Computed values

Calculations on the (11-20) surface of MoRu4Co (space group P-6m2) (4.0 Å film) with HSE06 yield a net magnetic moment of 0.77 μB/atom.
With SOGGA, we obtain for orthorhombic VPtB (space group Cmcm) a calculated band gap of 0.00 eV.
With PBEsol, we obtain for rhombohedral Sr$_{3}$Au$_{2}$Al$_{7}$ (space group R$\bar{3}$m) (remark: without LO-TO splitting) a highest zone-center phonon frequency of 324 cm-1.
With PBEsol, we obtain for selenium-site iodine in tetragonal CdZn$_{4}$S$_{4}$Se (space group I$\bar{4}$m2) (1/5 substitution) a substitution energy of 1.70 eV.
Calculations on CsKLi2TiSe4 (space group P2) with HSE06 yield a calculated band gap of 2.97 eV.
Calculations on the (101) surface of MgLa2P2 (space group P4/mbm) (10.6 Å film) with PBEsol yield a density of states within about 0.2 eV of the Fermi level of 0.438 states/eV per atom.
With r²SCAN, we obtain for orthorhombic InAl$_{3}$P$_{3}$As (space group Pmm2) a lattice constant a of 3.979 Å, a lattice constant b of 3.981 Å and a lattice constant c of 11.28 Å.
Calculations on a neutral Zr vacancy (site 2 of 2) in Hf4Zr2C3N3 (space group Pmm2) (24-atom cell) with r²SCAN yield a density of states within about 0.4 eV of the Fermi level of 0.124 states/eV per atom.
Calculations on trigonal Sc$_{3}$Ir$_{2}$Co (space group P$\bar{3}$m1) with PBEsol yield a density of states within about 0.4 eV of the Fermi level of 0.360 states/eV per atom, a spin polarisation near the Fermi level of 14.23 %, a shear modulus (Hill average) of 68.57 GPa, a Young's modulus (Hill average) of 180.4 GPa, an elastic constant C11 of 260.4 GPa and an elastic constant C12 of 118.4 GPa.
With PBEsol, we obtain for Ge substituting for O in YVO4 (space group I41/amd) (1 in 24) a calculated gap between filled and empty levels of 0.000 eV.
With r²SCAN, we obtain for orthorhombic YCuS$_{2}$ (space group P2$_{1}$2$_{1}$2$_{1}$) a volume of 20.0 Å³/atom. Experiment gives YCuS2 (Pnma) a volume of 21.06 Å³/atom (diffraction).
With r²SCAN, we obtain for a neutral aluminum-site vacancy (next to 4 Ag and 8 Al) in tetragonal TiAgAl$_{2}$ (space group P4mm) (calculated in a cell of 32 atoms) a mean outward shift of the defect site's first shell of neighbours of -0.051 Å and a largest shift of a host atom of 0.089 Å.
With PBEsol, we obtain for hexagonal Hf$_{2}$S (11$\bar{2}$0) (space group P6$_{3}$/mmc) (d$_{slab}$ = 10.0 Å) a density of states within about 0.2 eV of the Fermi level of 0.599 states/eV per atom.
Calculations on CoPt2Cu (space group I4/mmm) with PET-OMat-S (machine-learned potential) yield an elastic constant C44 of 98.52 GPa, a Poisson's ratio (Hill average) of 0.321, a longitudinal speed of sound in a polycrystal of 4.321 km/s, a transverse speed of sound in a polycrystal of 2.220 km/s and an elastic Debye temperature of 309.6 K.
With r²SCAN, we obtain for K2Na2SeTe (space group P4mm) an elastic constant C44 of 10.69 GPa, a Poisson's ratio (Hill average) of 0.264, a longitudinal speed of sound in a polycrystal of 3.523 km/s, a transverse speed of sound in a polycrystal of 1.995 km/s and an elastic Debye temperature of 208.6 K.
Calculations on triclinic HfZr$_{3}$Nb (010) (space group P$\bar{1}$) (d$_{slab}$ = 14.0 Å) with HSE06 yield a density of states within about 0.2 eV of the Fermi level of 0.943 states/eV per atom.
With MACE-MPA-0 (machine-learned potential), we obtain for orthorhombic Cr$_{2}$Co$_{3}$Ir$_{3}$ (space group Fmmm) an elastic Debye temperature of 485.2 K.
With HISS, we obtain for trigonal InZnVF$_{6}$ (11$\bar{2}$0) (space group P312) (d$_{slab}$ = 10.7 Å) an electron affinity of 3.40 eV.
Calculations on tetragonal La$_{2}$PdCu$_{3}$Al$_{4}$ (space group P$\bar{4}$m2) with r2SCAN+SOC yield a density of states within about 0.4 eV of the Fermi level of 0.615 states/eV per atom.
Calculations on monoclinic Bi$_{4}$STe$_{2}$Se$_{3}$ (space group Cm) with PBEsol+D3(BJ) yield a mean electron effective mass of 0.14 m_e.
With r²SCAN, we obtain for aluminum-site gold (site 5 of 5) in tetragonal TiAl$_{3}$ (space group I4/mmm) (8.33% Au-doped) a density of states within about 0.4 eV of the Fermi level of 0.453 states/eV per atom.
With r2SCAN+D3(BJ), we obtain for a free-standing 2D crystal of orthorhombic LaAt$_{3}$ (space group Cmcm) (2-layer-thick film) a hole mass (harmonic mean over directions) of 0.387 m_e.
Calculations on oxygen-site nitrogen (next to 3 Ga) in trigonal ZnGa$_{2}$GeO$_{6}$ (space group P$\bar{3}$m1) (1/24 substitution) with PBEsol yield a net spin moment of the cell of 1 μB and a largest spin moment on one atom of 0.122 μB.
Calculations on tetragonal MnPt$_{7}$Ge$_{2}$ (100) (space group I4/mmm) (d$_{slab}$ = 5.9 Å) with HSE06 yield a work function of 5.07 eV.
Calculations on a neutral tellurium-site vacancy (site 5 of 6) in a sheet of Bi$_{5}$SbSe$_{3}$Te$_{6}$ (calculated in a cell of 30 atoms) with HISS+SOC yield a calculated widest gap near the Fermi level of 0.259 eV and a calculated gap between filled and empty levels of 0.259 eV.
With LDA, we obtain for a neutral Al interstitial in Sr4MoAlO8 (space group Cmmm) (28-atom cell, from the pure elements) (remark: doubtful: it includes the strain energy of another functional's geometry) a formation energy of 1.92 eV.
Calculations on monoclinic BaSr$_{3}$Cu$_{2}$ (space group C2/m) with r2SCAN+D3(BJ) yield a density of states within about 0.4 eV of the Fermi level of 0.855 states/eV per atom.
With HSE06, we obtain for monoclinic Hf$_{3}$WC$_{4}$ (space group C2/m) a volume of 11.8 Å³/atom.
Calculations on a neutral tellurium-site vacancy (site 3 of 6) in triclinic Sc$_{2}$Te$_{3}$ (space group P$\bar{1}$) (Sc-rich limit, 40-atom supercell) with PBEsol yield a formation energy of 0.74 eV.
With r²SCAN, we obtain for tetragonal ScCo$_{2}$NiC (space group P4/mmm) a density of states within about 0.4 eV of the Fermi level of 0.631 states/eV per atom.
Calculations on tin-site silicon (site 2 of 4) in trigonal Sn$_{4}$GeS$_{4}$Se$_{6}$ (space group P3m1) (1/12 substitution) with LAK (remark: doubtful: it includes the strain energy of another functional's geometry) yield a substitution energy of 0.29 eV.
Calculations on a free-standing 2D crystal of tetragonal V$_{3}$Te$_{2}$ (space group I4/mmm) (1L) with LDA (remark: doubtful: it includes the strain energy of another functional's geometry) yield a formation energy of -0.15 eV/atom.